First-principles data

Crystal  Symmetry  System  Theory  Result  measured
GaAlNAs  P3m1  -0.8% biaxial strain in the (0001) plane  DFT-PBEsol  εzz (z normal to the (0001) plane) 0.474 %  -
CaMg14Nb  P-6m2  biaxial ε∥ = -0.8%, (0001) plane  DFT-PBEsol  mean atomic volume 22 Å^3/atom  -
Re3B  Cmcm  uniaxial strain ∥ [100]: -2.4%  PET-OMat-S (machine-learned potential)  mean atomic volume 12 Å^3/atom  unstrained Re3B (Cmcm): volume = 12.21 Å³/atom (diffraction)
Ruddlesden-Popper Sr2TiO4  I4/mmm  -  GLLB-SC  theoretical smallest valence-to-conduction band gap at the same k-point 4.209 eV  -